{"compound": "Al₃PAsSb", "space_group": "P3m1", "system": "under uniaxial strain of +2% in the [112̄0] direction, other dimensions fixed", "method": "PBE", "mean nearest-neighbour distance [Å]": 2.481, "shortest bond length from Sb to its first coordination sphere [Å]": 2.611, "longest Sb–neighbour distance in the first coordination sphere [Å]": 2.689}
{"compound": "InAl2", "space_group": "P-3m1", "method": "PBE", "remark": "without LO-TO splitting", "highest Γ-point phonon frequency [1/cm]": 251}
{"compound": "ordered Sc₀.₆Ga₀.₄N", "space_group": "R3̄m", "system": "fixed Sc₃In₂N₅ cell", "method": "WC", "harmonic mean of the directional hole effective masses [m_0]": 0.541}
{"compound": "MoCrO₆", "space_group": "Amm2", "method": "PBE0", "theoretical lowest direct bandgap [eV]": 4.072}
{"compound": "HfSnS₄", "space_group": "R3̄m", "method": "PET-OMat-S (machine-learned potential)", "formation energy from the elements [eV/atom]": -0.67}
{"compound": "OsO₄", "space_group": "C2/c", "method": "r2SCAN+D3(BJ)", "CBM effective mass [m_0]": 2.31}
{"compound": "zinc-blende GaN", "space_group": "F4̄3m", "system": "+2.4% biaxial strain parallel to (001)", "method": "PBEsol", "atomic volume [A^3/atom]": 11.6, "expt.": "unstrained GaN (P63mc): volume 11.52 Å³/atom (diffraction)"}
{"compound": "Ni4Ge3Si3", "space_group": "P-6m2", "method": "SevenNet-l3i5 (machine-learned potential)", "wavenumber of the lowest-lying optical phonon at the Brillouin zone centre (negative if imaginary) [1/cm]": 68.63}
{"compound": "Co4Hf4Ge7", "space_group": "I4/mmm", "system": "-1% biaxial strain in the (001) plane", "method": "PBE", "remark": "doubtful: the average over energy may be far from the value at the Fermi level itself, and can even change the other way", "density of states within about 0.4 eV of the Fermi energy [states/eV per atom]": 0.556}
{"compound": "Fe₂GaO₄", "space_group": "Imma", "method": "MACE-MPA-0 (machine-learned potential)", "atomic volume [A^3/atom]": 11.3}
{"compound": "PbSnSSe", "space_group": "Amm2", "system": "-3% [100] uniaxial strain", "method": "rev-vdW-DF2", "remark": "doubtful", "harmonic mean of the directional hole effective masses [m_0]": 0.209}
{"compound": "LiCaTiH₆", "space_group": "F4̄3m", "method": "HSE06", "total magnetic moment per atom [μB per atom]": 0.11}
{"compound": "NiO", "space_group": "R-3m", "system": "+1.5% uniaxial strain along [11-20]", "method": "PBEsol", "atomic volume [A^3/atom]": 8.8, "expt.": "unstrained NiO (Fm-3m): volume 9.11 Å³/atom (diffraction)"}
{"compound": "ordered W₀.₅Mo₀.₅S₂", "system": "freestanding sheet", "method": "HSE06@PBE", "IP [eV]": 5.99}
{"compound": "cubic CdS", "space_group": "F4̄3m", "method": "PBE", "atomic volume [A^3/atom]": 26.0, "expt.": "volume 24.81 Å³/atom (diffraction)"}
{"compound": "Mo₂Co", "space_group": "Fm3̄m", "system": "under an applied pressure of 4 GPa", "method": "AM05", "atomic volume [A^3/atom]": 14.8}
{"compound": "ordered Ge₀.₂₅Si₀.₇₅", "space_group": "R3m", "system": "-2.4% [0001] uniaxial strain", "method": "PBEsol", "a-axis length [Å]": 3.898, "c-axis lattice parameter [Å]": 74.16, "ρ [g cm⁻³]": 3.203, "mean nearest-neighbour distance [Å]": 2.339, "shortest bond length from Si to its first coordination sphere [Å]": 2.313, "longest Si–neighbour distance in the first coordination sphere [Å]": 2.379}
{"compound": "Mo3ReS8", "space_group": "Pmm2", "system": "+0.8% biaxial strain in the (010) plane", "method": "r2SCAN+D3(BJ)", "density of states within about 0.4 eV of the Fermi energy [states/eV per atom]": 0.283, "strain energy [meV atom⁻¹]": 1.450, "average in-plane normal stress (+ tensile, − compressive) [GPa]": 1.662}
{"compound": "Li₂Ba₂Cd₃Sn₃", "space_group": "Cm", "system": "-0.75% biaxial strain parallel to (100)", "method": "PBEsol", "remark": "doubtful: the k-mesh, or the interpolation on it, may be too coarse", "strain energy [meV atom⁻¹]": 0.541, "average in-plane normal stress (+ tensile, − compressive) [GPa]": -0.306}
{"compound": "CrMoN₂", "space_group": "R3̄m", "system": "fixed TiMoN₂ cell", "method": "PBE", "total magnetic moment per atom [μB per atom]": 0.68}
{"compound": "FeB-type TiSi", "space_group": "Pnma", "system": "+2% [001] uniaxial strain", "method": "PET-OMat-S (machine-learned potential)", "remark": "without LO-TO splitting", "highest Γ-point phonon frequency [1/cm]": 437}
{"compound": "Pb₃S₂Se", "space_group": "Immm", "method": "PBEsol", "longest Pb–neighbour distance in the first coordination sphere [Å]": 3.039}
{"compound": "ordered Sn₀.₅Si₀.₅O₂", "space_group": "R3̄m", "method": "SevenNet-0 (machine-learned potential)", "wavenumber of the lowest-lying optical phonon at the Brillouin zone centre (negative if imaginary) [1/cm]": -111.7}
{"compound": "ordered Hg₀.₂₅Cd₀.₇₅S", "space_group": "Pm", "system": "under an applied pressure of 4.5 GPa", "method": "LDA", "atomic volume [A^3/atom]": 23.0}
{"compound": "Ru2ClBr5", "space_group": "Amm2", "method": "PBEsol", "density of states within about 0.2 eV of the Fermi energy [states/eV per atom]": 0.697}
{"compound": "SnCdSTe", "space_group": "R3m", "method": "rev-vdW-DF2", "ρ [g cm⁻³]": 6.199, "mean nearest-neighbour distance [Å]": 2.892, "a-axis length [Å]": 4.216, "c-axis lattice parameter [Å]": 20.40, "average Cd-site bond length (6 nearest neighbors) [Å]": 2.918}
{"compound": "WTiC₂", "space_group": "R3̄m", "method": "LAK", "atomic volume [A^3/atom]": 10.4}
{"compound": "ordered Ge₀.₅Si₀.₅O₂", "space_group": "P2₁", "system": "biaxially strained by -1.5% in the (001) plane, cell otherwise fixed", "method": "rVV10", "theoretical lowest direct bandgap [eV]": 3.975}
{"compound": "ZrTa₂HfN₄", "space_group": "Cmmm", "system": "under an applied pressure of 3 GPa", "method": "MACE-MPA-0 (machine-learned potential)", "atomic volume [A^3/atom]": 11.3}
{"compound": "W₂Mo₂SeTe₇", "space_group": "Pm", "system": "-1% [010] uniaxial strain", "method": "HSE06@PBE", "theoretical lowest direct bandgap [eV]": 1.289}
{"compound": "PtPd₂NiGe₄", "space_group": "Pm", "system": "-4.5% biaxial strain parallel to (001)", "method": "PBE", "a-axis length [Å]": 5.435, "lattice parameter b [Å]": 3.469, "c-axis lattice parameter [Å]": 6.544, "ρ [g cm⁻³]": 10.19, "mean nearest-neighbour distance [Å]": 2.446, "shortest bond length from Pd to its first coordination sphere [Å]": 2.418}
{"compound": "RuIr", "space_group": "P-6m2", "system": "-1.2% biaxial strain in the (0001) plane", "method": "PBE", "lattice strain Δd/d0 of the (0001) planes [%]": 0.789}